Formula & Symmetry & Method & Remark & Formation energy from the elements [eV/atom] & measured \\
\hline
Ga$_4$Cu & No. 229 & PBEsol & - & 0.06 & - \\
α-quartz SiO$_2$ & No. 154 & PBEsol & - & -2.88 & formation enthalpy -910.6 kJ/mol (298.15 K, CODATA key value) \\
BaSrZrSnO6 & Pmmm & LDA & - & -3.16 & - \\
RbCuScN2 & P-4m2 & PBE & - & -0.41 & - \\
InNbTiC & No. 186 & SevenNet-0 (machine-learned potential) & - & -0.62 & - \\
Nb$_3$Zr$_3$C$_4$ & No. 156 & PBEsol & - & -0.58 & - \\
NbAlC$_2$ & No. 156 & PBE & doubtful: it includes the strain energy of another functional's geometry & 0.08 & - \\
InTi$_2$C MAX phase & - & PET-MAD-S 1.6 (machine-learned potential) & - & -0.83 & - \\
ZrHf$_3$N$_2$ & No. 9 & r2SCAN+D3(BJ)-ATM & doubtful: it includes the strain energy of another functional's geometry & -1.40 & - \\
AlGaCu$_2$O$_4$ & No. 164 & vdW-DF-C09 & doubtful: it includes the strain energy of another functional's geometry & -1.84 & - \\
Fe$_2$BiTiO$_6$ & No. 146 & r2SCAN & not the ground state; doubtful: it includes the strain energy of another functional's geometry & -1.95 & - \\
PtZrSi$_2$ & No. 31 & PBEsol & - & -0.80 & - \\
ZnMn$_2$S$_3$ & No. 15 & optB88-vdW & not the ground state; doubtful: it includes the strain energy of another functional's geometry & -0.59 & - \\
Pt$_3$Mn$_4$Si & No. 5 & PBE & - & -0.32 & - \\
Al$_6$GaSbAs$_6$ & No. 44 & PBE+D3 & doubtful: it includes the strain energy of another functional's geometry & -0.40 & - \\
Cu$_4$AgIr & No. 6 & LDA & doubtful: it includes the strain energy of another functional's geometry & 0.12 & - \\
Ni$_2$Pt$_3$Mn$_3$ & No. 99 & PBE & not the ground state; doubtful: it includes the strain energy of another functional's geometry & -0.13 & - \\
TiZr$_3$S$_8$ & No. 25 & r2SCAN & - & -1.64 & - \\
NbVC$_2$ & No. 123 & PBEsol & - & -0.54 & - \\
CoAg & P-6m2 & PBE & - & 0.44 & - \\
ZrMoW$_2$S$_8$ & No. 187 & r2SCAN+rVV10 & doubtful: it includes the strain energy of another functional's geometry & -1.08 & - \\
Cd$_3$SSe$_2$ & No. 44 & PBE & - & -0.62 & - \\
L12 AuCu3 & Pm-3m & PET-OMAD-S (machine-learned potential) & - & -0.05 & formation enthalpy -28.45 kJ/mol, or -0.07372 eV/atom (quoted from Orr) \\
AgAuSn6Bi2 & P2 & LDA & - & -0.01 & - \\